Computed values

MnBi2S4, sheet; GGA-PBEsol; largest atomic spin magnetic moment: 4.151 μB
CdSiNSb (space group P3m1), -0.75% uniaxial strain along [1-100]; GGA-PBE; volume per atom: 22 Å³/atom
NiCl2, 2D slab; SCAN; total magnetic moment per atom: 0.7 Bohr magnetons per atom
α-LiBO2, -0.75% uniaxial strain along [001]; revPBE+D3; calculated band gap: 6.0 eV [measured: unstrained LiBO2 (P21/c): optical gap 7.56 eV (vacuum-UV transmission cutoff)]
AgCuCl2 (space group P3m1), +2.4% biaxial strain in the (0001) plane; MACE-MPA-0+D3(BJ) (machine-learned potential) (remark: without LO-TO splitting); highest Γ-point phonon frequency: 250 cm^-1
Sb2Te3 (space group R-3m), -2% biaxial strain in the (0001) plane; r2SCAN+D3(BJ); volume per atom: 32 Å³/atom [measured: unstrained Sb2Te3 (R-3m): volume 31.24 Å³/atom (diffraction)]
Ta2HfSi6 (space group C222); MACE-MPA-0 (machine-learned potential); formation enthalpy: -0.5 eV per atom
KSrZrNbO6 (space group P4/nmm), +2.25% biaxial strain in the (001) plane; GGA-PBEsol (remark: doubtful); m_h* (harmonic average over directions): 1.627 m_0